DFT-r2SCAN predicts that Na₂ZnSiO₄ [Pc] (+1.2% isotropic strain within the (001) plane) has a lattice constant a of 5.293 Å, a lattice constant b of 5.512 Å, a lattice constant c of 8.674 Å, a density of 3.357 g/cm³, a mean distance to the nearest neighbour of 1.838 Å and a shortest distance from Si to its first shell of neighbours of 1.638 Å. When Na2ZnSiO4 (Pc) is measured, a = 5.24 Å (diffraction, on the paper's own axes). When unstrained Na2ZnSiO4 (Pc) is measured, the density is 3.4 g/cm³ (single crystal). DFT-PBEsol gives HfO2 [P42/nmc] (+1% biaxial strain in the (110) plane) a lattice constant a of 3.563 Å, a lattice constant c of 5.182 Å, a density of 10.63 g/cm³, a mean distance to the nearest neighbour of 2.057 Å, a shortest distance from Hf to its first shell of neighbours of 2.057 Å and a longest distance from Hf to its first shell of neighbours of 2.057 Å. As measured, unstrained HfO2 (phase not stated) has a density of 10.108 g/cm³ (X-ray diffraction). DFT-PBE gives SnF2 [P41212] (-1% biaxial strain in the (110) plane) a lattice constant a of 5.263 Å, a lattice constant c of 8.498 Å, a density of 4.422 g/cm³, a mean distance to the nearest neighbour of 2.123 Å, a shortest distance from Sn to its first shell of neighbours of 2.123 Å and a longest distance from Sn to its first shell of neighbours of 2.370 Å. Measurements on unstrained SnF2 (monoclinic, C2/c) find a density of 4.87 g/cm³ (single crystal). DFT-PBE gives ordered Ga₀.₅Al₀.₅Sb [P-4m2] (2 GPa) a lattice constant a of 4.348 Å, a lattice constant c of 6.134 Å, a density of 4.872 g/cm³, a mean distance to the nearest neighbour of 2.660 Å, a shortest distance from Ga to its first shell of neighbours of 2.659 Å and a longest distance from Ga to its first shell of neighbours of 2.659 Å. DFT-PBEsol predicts that ScMn₆Sn₃Si₃ [P-6m2] has a lattice constant a of 5.092 Å, a lattice constant c of 8.535 Å, a density of 7.061 g/cm³, a mean distance to the nearest neighbour of 2.556 Å, a shortest distance from Mn to its first shell of neighbours of 2.483 Å and a longest distance from Mn to its first shell of neighbours of 2.672 Å. DFT-PBEsol gives ordered Si₀.₅Sn₀.₅ [P6₃mc] (8 GPa) a lattice constant a of 4.095 Å, a lattice constant c of 20.09 Å, a density of 5.012 g/cm³, a mean distance to the nearest neighbour of 2.506 Å, a shortest distance from Si to its first shell of neighbours of 2.505 Å and a longest distance from Si to its first shell of neighbours of 2.522 Å. DFT-PBE predicts that Ge₃C [P3m1] (+1.6% isotropic strain within the (0001) plane) has a lattice constant a of 3.698 Å, a lattice constant c of 6.139 Å, a density of 5.250 g/cm³, a mean distance to the nearest neighbour of 2.159 Å, a shortest distance from Ge to its first shell of neighbours of 2.023 Å and a longest distance from Ge to its first shell of neighbours of 2.488 Å. DFT-PBEsol gives ordered Zr₀.₂₅Ti₀.₇₅O₂ [C222] a lattice constant a of 5.405 Å, a lattice constant b of 9.893 Å, a lattice constant c of 5.414 Å, a density of 4.162 g/cm³ and a mean distance to the nearest neighbour of 1.939 Å. DFT-PBE gives Y2Re4SiGeC2 [Amm2] (+2.4% biaxial strain in the (001) plane) a lattice constant a of 7.553 Å, a lattice constant b of 4.063 Å, a lattice constant c of 10.68 Å, a density of 10.61 g/cm³, a mean distance to the nearest neighbour of 2.227 Å and a shortest distance from Y to its first shell of neighbours of 2.800 Å. DFT-PBEsol gives TiPN₃ [Amm2] a lattice constant a of 2.813 Å, a lattice constant b of 5.317 Å, a lattice constant c of 8.502 Å, a density of 3.156 g/cm³ and a mean distance to the nearest neighbour of 1.699 Å. DFT-PBE predicts that Na₄TeO₅ [P-1] (-2.4% isotropic strain within the (100) plane) has a lattice constant a of 5.804 Å, a lattice constant b of 5.676 Å, a lattice constant c of 8.425 Å, a density of 4.029 g/cm³, a mean distance to the nearest neighbour of 2.103 Å and a shortest distance from Na to its first shell of neighbours of 2.285 Å. As measured, Na4TeO5 (P-1) has a = 5.563, b = 5.714, c = 8.462 Å (on the paper's own axes). DFT-PBE predicts that InAl₂PAs₂ [Imm2] has a lattice constant a of 4.108 Å, a lattice constant b of 12.26 Å, a lattice constant c of 5.805 Å, a density of 3.970 g/cm³, a mean distance to the nearest neighbour of 2.446 Å and a shortest distance from P to its first shell of neighbours of 2.379 Å. DFT (LDA) predicts that ordered Sn₀.₂₅Ge₀.₇₅O₂ [C2/m] (uniaxial strain ε = -1% along [001]) has a lattice constant a of 8.943 Å, a lattice constant b of 5.924 Å, a lattice constant c of 4.440 Å, a density of 6.560 g/cm³, a mean distance to the nearest neighbour of 1.895 Å and a shortest distance from Sn to its first shell of neighbours of 2.011 Å. DFT-PBE gives YScAlN3 [C2/m] (at 6 GPa) a lattice constant a of 10.57 Å, a lattice constant b of 3.226 Å, a lattice constant c of 8.824 Å, a density of 4.916 g/cm³, a mean distance to the nearest neighbour of 2.097 Å and a shortest distance from Y to its first shell of neighbours of 2.298 Å. DFT-PBE gives HfTi2V2N5 [R3m] (-1.6% biaxial strain in the (0001) plane) a lattice constant a of 2.975 Å, a lattice constant c of 37.18 Å, a density of 7.797 g/cm³, a mean distance to the nearest neighbour of 2.104 Å, a shortest distance from V to its first shell of neighbours of 2.071 Å and a longest distance from V to its first shell of neighbours of 2.091 Å. DFT-PBEsol gives rock-salt SrTe [Fm-3m] (-1.2% biaxial strain in the (111) plane) a lattice constant a of 6.579 Å, a density of 5.022 g/cm³, a mean distance to the nearest neighbour of 3.289 Å, a shortest distance from Te to its first shell of neighbours of 3.289 Å, a longest distance from Te to its first shell of neighbours of 3.289 Å and a strain normal to the (111) plane of 1.111 %. As measured, unstrained SrTe (NaCl type, Fm-3m) has a = 6.66 Å (298 K). As measured, unstrained SrTe (rock-salt, Fm-3m) has a density of 4.83 g/cm³. DFT-PBE predicts that ordered Zr₀.₅Ti₀.₅O₂ [I-4m2] (uniaxial strain ε = -3% along [001]) has a lattice constant a of 3.956 Å, a lattice constant c of 9.955 Å, a density of 4.328 g/cm³, a mean distance to the nearest neighbour of 1.991 Å, a shortest distance from Ti to its first shell of neighbours of 1.962 Å and a longest distance from Ti to its first shell of neighbours of 2.005 Å. Experimentally, unstrained Zr0.5Ti0.5O2 (orthorhombic, Pbcn) has a density of 5.06 g/cm³. DFT (LDA) gives Ge₂Si [Pmn2₁] a lattice constant a of 3.928 Å, a lattice constant b of 11.79 Å, a lattice constant c of 5.538 Å, a density of 4.488 g/cm³, a mean distance to the nearest neighbour of 2.393 Å and a shortest distance from Si to another atom of 2.382 Å. DFT-r2SCAN gives SrPbTi₂O₆ [P4/mmm] (+2% isotropic strain within the (001) plane) a lattice constant a of 3.998 Å, a lattice constant c of 7.742 Å, a density of 6.527 g/cm³, a mean distance to the nearest neighbour of 2.129 Å, a shortest distance from Sr to its first shell of neighbours of 2.759 Å and a longest distance from Sr to its first shell of neighbours of 2.827 Å. DFT-PBE predicts that ordered Cd₀.₅Zn₀.₅S [P3m1] (-3% isotropic strain within the (0001) plane) has a lattice constant a of 3.886 Å, a lattice constant c of 20.28 Å, a density of 4.542 g/cm³, a mean distance to the nearest neighbour of 2.401 Å, a shortest distance from S to its first shell of neighbours of 2.335 Å and a longest distance from S to its first shell of neighbours of 2.538 Å. DFT-PBEsol predicts that In₃Ga₂AlP₆ [P3m1] (-1.2% isotropic strain within the (0001) plane) has a lattice constant a of 3.956 Å, a lattice constant c of 19.80 Å, a density of 4.313 g/cm³, a mean distance to the nearest neighbour of 2.403 Å, a shortest distance from Ga to its first shell of neighbours of 2.343 Å and a longest distance from Ga to its first shell of neighbours of 2.402 Å. DFT-PBEsol gives YPd₃Ge [P4mm] (+3% isotropic strain within the (001) plane) a lattice constant a of 4.115 Å, a lattice constant c of 5.394 Å, a density of 8.743 g/cm³, a mean distance to the nearest neighbour of 2.511 Å, a shortest distance from Y to its first shell of neighbours of 3.006 Å and a longest distance from Y to its first shell of neighbours of 3.549 Å. DFT-PBEsol predicts that Ta₆Co₇ [R-3m] has a lattice constant a of 4.800 Å, a lattice constant c of 25.83 Å, a density of 14.48 g/cm³, a mean distance to the nearest neighbour of 2.496 Å, a shortest distance from Ta to its first shell of neighbours of 2.608 Å and a longest distance from Ta to its first shell of neighbours of 3.097 Å. DFT-PBEsol predicts that Hf2Mo3C5 [R-3m] (+1% biaxial strain in the (0001) plane) has a lattice constant a of 3.150 Å, a lattice constant c of 38.38 Å, a density of 10.65 g/cm³, a mean distance to the nearest neighbour of 2.207 Å, a shortest distance from C to its first shell of neighbours of 2.186 Å and a longest distance from C to its first shell of neighbours of 2.266 Å.